DFT results

Na2Te4O9 in P-1 / DFT-r2SCAN / cell volume per atom 15.6 Å3/atom; vs measured: Na2Te4O9 (Pccn): volume 15.48 Å³/atom (298 K, diffraction)
ZnGa3Sb4 in I-42m / DFT-r2SCAN / cell volume per atom 28.5 Å3/atom
Sr3Fe2O7 in I4/mmm / DFT-r2SCAN / cell volume per atom 12.3 Å3/atom; vs measured: Sr3Fe2O7 (P4/mmm): volume 12.60 Å³/atom (diffraction)
Ag2MoTe4O12 in C2/c / DFT-r2SCAN / cell volume per atom 14.9 Å3/atom; vs measured: volume 14.84 Å³/atom (293 K, diffraction)
alpha-rhombohedral B / r²SCAN+rVV10 / cell volume per atom 7.2 Å3/atom; vs measured: volume 7.32 Å³/atom (diffraction)
Hf4C3Sb in P6_3/mmc / DFT-r2SCAN / cell volume per atom 14.8 Å3/atom
VSbO5 in C2/c / DFT-HSE06 / cell volume per atom 14.4 Å3/atom
ordered Ba0.5Sr0.5O in R-3m / DFT-r2SCAN / cell volume per atom 19.2 Å3/atom
CrN2 in P63/mmc / DFT-r2SCAN / cell volume per atom 7.8 Å3/atom
Na3Ag8Pb in R3m / DFT-r2SCAN / cell volume per atom 20.8 Å3/atom
Hg2CdTe2S in Cmc21 / r²SCAN+rVV10 / cell volume per atom 31.2 Å3/atom
MnZn2Ga in P4/mmm / DFT-r2SCAN / cell volume per atom 14.0 Å3/atom
AlHfN2 in P4/mmm / DFT-r2SCAN / cell volume per atom 10.4 Å3/atom
HfTiAs in Pnma / DFT-r2SCAN / cell volume per atom 17.3 Å3/atom
CaGa2 in P6_3/mmc, NSP calculation / DFT-r2SCAN / cell volume per atom 21.0 Å3/atom
Sm2Ru3Ge5 in Ibam / r²SCAN+rVV10 / cell volume per atom 17.7 Å3/atom; vs measured: Sm2Ru3Ge5 (P4/mnc): volume 17.42 Å³/atom (298 K, diffraction)